Calculated properties

Calculations on CoGaHf4 in P4/mcc with PBEsol yield a heat of formation of -0.36 eV per atom.
With r2SCAN, we obtain for zinc metastannate (ZnSnO3) in R32 a CBM effective mass of 0.22 m0.
With HSE06, we obtain for MgPPb2Sb in Cmc21 a heat of formation of -0.13 eV per atom.
With PBE+U, we obtain for Cs3Fe2NiF9 in C2 a heat of formation of -2.74 eV per atom.
Calculations on BeHg2Mg2S8Zn3 in Pm with PET-OMAD-S (machine-learned potential) yield a cell volume per atom of 20.7 Å³ per atom.
Calculations on AuBr2ClK2Rb2 in P2/m with LDA yield a CBM effective mass of 0.66 m0.
With PBEsol, we obtain for KF2H in R-3m a mass density of 1.912 g cm⁻³, a mean NN distance of 1.521 Å, an a-axis lattice constant of 4.040 Å, a unit-cell parameter c of 14.40 Å and a mean K-site bond distance (CN = 6) of 2.648 Å. Experiment gives KF2H (α, I4/mcm) a density of 2.37 g/cm³ (relative density).
Calculations on AuCuLa2 in Pmc21 with r2SCAN yield a heat of formation of -0.53 eV per atom.
Calculations on Cd4O8SiSn in P2/m (at 3 GPa) with PBEsol (remark: doubtful) yield a direction-averaged hole mass mh (harmonic mean) of 4.829 m0.
With PBEsol, we obtain for ordered Al0.875In0.125N in P-3m1 a strong-absorption edge at α = 10 × 10⁴ cm⁻¹ of 4.881 eV, a R(589 nm) of 18.57 %, a refractive index at 589 nm of 2.514, an Im(ñ) at 589 nm of 0.000, a refractive index at 193 nm of 3.446 and an Im(ñ) at 193 nm of 1.278.
With HSE06+D3(BJ), we obtain for C6H6Te6 in P21/c a calculated Eg of 2.57 eV.
With PBEsol, we obtain for Cd2Zn2Hg2S3Se3 in P1 (P1 order with 75% unlike pairs) a CBM effective mass of 0.04 m0.
With PBEsol, we obtain for As3Ga4In3P4 in R3m (-4.5% biaxial strain in the (0001) plane) a cell volume per atom of 21.9 Å³ per atom.
With PBEsol, we obtain for RaAs2O6 in P-31m (+1.6% uniaxial strain along [1-100]) a CBM effective mass of 0.40 m0.
Calculations on CaZrN2 in Imma with N12 yield a calculated Eg of 0.00 eV.
With HSE06, we obtain for CuLiMgSSiTe3 in P1 a calculated Eg of 2.06 eV.
Calculations on FeHfO6Sr2 in Fm-3m with PBEsol yield a lowest zone-center optical phonon frequency (negative if imaginary) of -58.10 cm⁻¹.
Calculations on Al2BGaInP5 in Cm with B1WC yield a calculated direct band gap of 1.466 eV.
Calculations on manganese selenate (MnSeO4) in Cmcm (-1.5% biaxial strain in the (001) plane) with HSE06 yield a maximum local spin moment of 4.596 μ_B. In the lab, unstrained MnSeO4 (α, NiSO4 type, Cmcm) shows an ordered moment of 4.76 μB (for Mn, 5 K, neutron diffraction).
With r2SCAN, we obtain for C4SiTa2Zr in P3m1 an a-axis lattice constant of 3.360 Å, a unit-cell parameter c of 11.16 Å, a mass density of 8.053 g cm⁻³ and a mean NN distance of 2.013 Å.
With r2SCAN+rVV10, we obtain for Al4CuRh2 in I4/mmm a density of electronic states g(E) within roughly 0.2 eV on either side of the Fermi level of 0.342 states/eV per atom.
Calculations on CdFe6Ga in P4/mmm (on the lattice of Fe6GaIn) with r2SCAN yield an elastic stiffness constant C44 of 110.0 GPa and a maximum local spin moment of 2.795 μ_B.
Calculations on CoNi3Pt4 in I4/mmm with PBEsol yield an a-axis lattice constant of 5.357 Å, a unit-cell parameter c of 7.176 Å, a mass density of 16.38 g cm⁻³ and a mean NN distance of 2.609 Å.
With PBEsol, we obtain for AuCaP in P-6m2 a cell volume per atom of 20.3 Å³ per atom. As measured, AuCaP (P63/mmc) has a volume of 20.47 Å³/atom (diffraction).
Calculations on MoPt7 in I4/mmm with EAM (force field) yield a lowest zone-center optical phonon frequency (negative if imaginary) of 69.30 cm⁻¹.
Calculations on CaLa2O6Si in R-3 with r2SCAN yield a cell volume per atom of 12.4 Å³ per atom.
With r2SCAN, we obtain for CsFeF6 in R-3m a mass density of 3.704 g cm⁻³, an a-axis lattice constant of 7.780 Å and a unit-cell parameter c of 7.769 Å.
With PET-OMAD-S (machine-learned potential), we obtain for In4PAs2Sb in I-4 a G_VRH of 24.71 GPa, a modulus of elasticity (Hill average) of 64.14 GPa, an elastic stiffness constant C11 of 74.06 GPa, an elastic stiffness constant C12 of 42.79 GPa, an elastic stiffness constant C13 of 41.89 GPa and an elastic stiffness constant C33 of 74.10 GPa.
Calculations on AsMgNi in F-43m with AM05 yield a density of electronic states g(E) within roughly 0.2 eV on either side of the Fermi level of 0.527 states/eV per atom and a mean Fermi velocity ⟨vF⟩ of 5.779 10⁵ m/s.
Calculations on TiAu2 in I4/mmm (+0.75% biaxial strain in the (110) plane) with AM05 yield a mean Fermi velocity ⟨vF⟩ of 1.841 10⁵ m/s.
Calculations on Ag8Cu in P-3m1 with SevenNet-l3i5 (machine-learned potential) yield a cell volume per atom of 17.4 Å³ per atom.
With r2SCAN, we obtain for CoGeNi3Si in P3m1 (at 3 GPa) a cell volume per atom of 10.8 Å³ per atom.